formula  space group  case  observed  theory  remark  result
ordered Mg0.75Zn0.25O  Imm2  Ga_{Zn} defect, 1 in every 8 substituted  -  r²SCAN  -  lattice constant a 3.487 Å; lattice constant b 8.481 Å; lattice constant c 6.021 Å; mean distance from the doped site to its 5 nearest neighbours 1.975 Å; change in volume per atom 0.549 %
As3 B2 Ga4 Sb3  P3m1  Sn_{Ga} defect (site 2 of 4), doped with 8.33% tin  -  r²SCAN  -  lattice constant a 4.028 Å; lattice constant c 19.80 Å; mean distance from the doped site to its 4 nearest neighbours 2.692 Å; change in volume per atom 2.070 %
Al4 Au2 Si1 Y1  P4/nmm  Cu_{Au} defect (5-fold site), 1 in every 8 substituted  -  r²SCAN  -  lattice constant a 5.922 Å; lattice constant c 8.315 Å; mean distance from the doped site to its 5 nearest neighbours 2.445 Å; change in volume per atom -1.074 %
C1 Cr2 La1 Si2  P4/mmm  -  a = 4.063, c = 5.43 Å (polycrystal, powder XRD)  PBEsol  -  lattice constant a 3.968 Å; lattice constant c 5.384 Å; density 6.092 g/cm³; mean distance to the nearest neighbour 2.252 Å; mean distance from Si to its 14 nearest neighbours 2.859 Å
ordered MgSn0.5Ge0.5N2  Pmn2_1  Cu_{Mg} defect, 1 in every 8 substituted  -  r²SCAN  -  lattice constant a 6.490 Å; lattice constant b 5.855 Å; lattice constant c 5.343 Å; mean distance from the doped site to its 4 nearest neighbours 2.055 Å; change in volume per atom -0.409 %
scandium(III) telluride  P-1  Y_{Sc} defect (site 2 of 5), 1 in every 16 substituted  -  r²SCAN  -  lattice constant a 7.211 Å; lattice constant b 7.219 Å; lattice constant c 13.85 Å; mean distance from the doped site to its 6 nearest neighbours 3.039 Å; change in volume per atom 1.105 %
Ag1 Ga4 Ge3 Sr2  C222  In_{Ga} defect (site 2 of 3), 1 in every 12 substituted  -  r²SCAN  -  lattice constant a 6.506 Å; lattice constant b 6.588 Å; lattice constant c 10.31 Å; mean distance from the doped site to its 4 nearest neighbours 2.761 Å; change in volume per atom 1.598 %
Hf1 Nb2 P1  Cmcm  Mo_{Hf} defect, 1 in every 6 substituted  -  r²SCAN  -  lattice constant a 3.482 Å; lattice constant b 9.848 Å; lattice constant c 8.007 Å; mean distance from the doped site to its 15 nearest neighbours 3.103 Å; change in volume per atom -1.503 %
Sr2PbO4-type cadmium stannate  -  Si_{O} defect (5-fold site), 1 in every 16 substituted  -  r²SCAN  -  lattice constant a 5.621 Å; lattice constant b 10.48 Å; lattice constant c 3.228 Å; mean distance from the doped site to its 5 nearest neighbours 2.564 Å; change in volume per atom 6.937 %
pentaniobium trisilicide  Fmmm  Cr_{Si} defect (9-fold site), 1 in every 12 substituted  -  r²SCAN  -  lattice constant a 9.302 Å; lattice constant b 9.320 Å; lattice constant c 11.94 Å; mean distance from the doped site to its 9 nearest neighbours 2.614 Å; change in volume per atom 0.425 %
Ga1 Sr1 Zn1  P6_3/mmc  Ag_{Zn} defect, 1 in every 8 substituted  -  PBEsol  doubtful: the k-mesh, or the interpolation on it, may be too coarse  lattice constant a 4.529 Å; lattice constant c 8.089 Å
yttrium pyrosilicate  P2_1/m  Cr_{Si} defect (site 2 of 2), 1 in every 8 substituted  -  HSE06  -  lattice constant a 5.090 Å; lattice constant b 8.054 Å; lattice constant c 7.375 Å; mean distance from the doped site to its 4 nearest neighbours 1.746 Å; change in volume per atom 0.769 %
Sn3Si13  R3m  -  -  r²SCAN  -  lattice constant a 3.995 Å; lattice constant c 78.64 Å
Ta2NbMoSe8  P-6m2  In substituting for Nb, 1 in 4  -  r2SCAN+D3(BJ)  -  lattice constant a 3.428 Å; lattice constant c 25.97 Å; mean distance from the doped site to its 6 nearest neighbours 2.713 Å; change in volume per atom 1.107 %
Mg1 N8 Sc6 Sn1  P-42m  Bi_{Sn} defect, 1 in every 4 substituted  -  r²SCAN  -  lattice constant a 4.895 Å; lattice constant c 9.699 Å; mean distance from the doped site to its 4 nearest neighbours 2.251 Å; change in volume per atom 0.856 %
Ga2 Sr1 Zn1  Cmcm  -  -  r²SCAN  -  lattice constant a 4.718 Å; lattice constant b 10.68 Å; lattice constant c 6.737 Å; density 5.721 g/cm³; mean distance to the nearest neighbour 2.773 Å; shortest distance between two atoms 2.582 Å